First-principles data

## Fe6MoTi2 (R-3m)
DFT-PBEsol results
bulk elastic modulus: 212 GPa

## CrK2Se3 (C2/c)
r2SCAN+rVV10 results
bulk elastic modulus: 27 GPa

## Cd4NiO5 (C2/m)
r2SCAN+U results
bulk elastic modulus: 155 GPa

## bismuth triselenide (C2/m)
r2SCAN+D4 results
bulk elastic modulus: 26 GPa
experiment: Bi2Se3 (R-3m): bulk modulus 32.9 GPa (powder, equation-of-state fit)

## IrZr4Si4 (C2/m)
DFT (r2SCAN) results
bulk elastic modulus: 164 GPa

## Ca5P8 (C2/m)
DFT (r2SCAN) results
bulk elastic modulus: 56 GPa

## NiMn2 (Pnma)
DFT (r2SCAN) results
bulk elastic modulus: 114 GPa

## Be2VP2O8 (P-3c1)
r2SCAN+U results
bulk elastic modulus: 138 GPa

## AlGa6As7 (R3)
DFT (r2SCAN) results
bulk elastic modulus: 73 GPa

## wurtzite-kesterite CZGeS
DFT (r2SCAN) results
bulk elastic modulus: 82 GPa

## Pd12Co3Ti4Sc (R3m)
DFT-PBEsol results
bulk elastic modulus: 199 GPa

## HfCo2Ge (P63/mmc)
DFT (r2SCAN) results
bulk elastic modulus: 161 GPa